DFT results

| compound | symmetry | case | method | volume [Å³ per atom] | measured |
|---|---|---|---|---|---|
| tetragonal SiS2 | I-42d | -1.5% biaxial strain in the (001) plane | PET-OMat-S (machine-learned potential) | 22.9 | unstrained SiS2 (I-42d): volume = 21.34 Å³/atom (diffraction) |
| RbCdF3 (rubidium trifluorocadmate) | Pm-3m | -2.25% biaxial strain in the (110) plane | WC | 16.8 | - |
| gamma-brass (Zn8Cu5) | - | -0.5% biaxial strain in the (001) plane | PET-OMat-S (machine-learned potential) | 13.3 | unstrained Zn8Cu5 (I-43m): volume = 13.46 Å³/atom (diffraction) |
| beta-quartz germanium(IV) oxide | P6_222 | at 8 GPa | DFT-PBEsol | 15.0 | GeO2 (P42/mnm) at ambient pressure: volume = 9.20 Å³/atom (diffraction) |
| WTiCN | R3m | - | DFT (LDA) | 9.7 | - |
| ordered Cd0.4Zn0.6O | R3m | -1.5% biaxial strain in the (10-10) plane | DFT-PBE | 14.0 | - |
| PdS | P42/mmc | - | DFT-PBE | 19.3 | PdS (P42/m): volume = 17.07 Å³/atom (diffraction) |
| LaCa2CP | P4mm | -0.75% biaxial strain in the (001) plane | DFT-r2SCAN | 25.4 | - |
| ordered Cd0.5Zn0.5Se | I-42d | - | DFT-PBE | 26.5 | - |
| GeNiSi | F-43m | - | MACE-MPA-0 (machine-learned potential) | 14.8 | - |
| LaAlO3 (lanthanum aluminium oxide) | I4/mcm | at 9 GPa | SevenNet-l3i5 (machine-learned potential) | 10.7 | LaAlO3 (Pm-3m) at ambient pressure: volume = 11.08 Å³/atom (diffraction) |
| ordered W0.375Mo0.625N | P-3m1 | at 12 GPa | DFT-PBEsol | 9.6 | - |
| ordered In0.5Sc0.25Al0.25N | Cm | +2% uniaxial strain along [100] | DFT-r2SCAN | 14.0 | - |
| Ga2CuLiS4 | Aem2 | - | PET-OMat-S (machine-learned potential) | 19.8 | - |
| Nb5Si3 (pentaniobium trisilicide) | I4/mcm | - | DFT-PBE | 16.2 | volume = 15.91 Å³/atom (diffraction) |
| ordered In0.25Ga0.75Se0.5S0.5 | P3m1 | - | PBE+D4 | 23.9 | - |
| tetragonal CsO2 | I4/mmm | - | DFT-r2SCAN | 23.0 | volume = 24.55 Å³/atom (diffraction) |
| Ti3Pt | Pm-3n | - | PET-OMat-S (machine-learned potential) | 16.0 | volume = 15.91 Å³/atom (diffraction) |
| TaPb2CGe2 | P3m1 | at 1 GPa | PET-MAD-S 1.6 (machine-learned potential) | 21.8 | - |
| GeSi2N4 | P2_1/m | at 5 GPa | PET-OMAD-S (machine-learned potential) | 10.8 | - |
| ZnCd2Se3 | P3m1 | - | MACE-MPA-0 (machine-learned potential) | 28.0 | - |
| Sc2GaAlO6 | R3 | - | MACE-MPA-0 (machine-learned potential) | 10.6 | - |
| Ni3TaGeSi3 | Pm | -0.75% biaxial strain in the (001) plane | DFT-PBE | 13.6 | - |
| Hf2LaKO6 | Pmm2 | - | SevenNet-l3i5 (machine-learned potential) | 14.1 | - |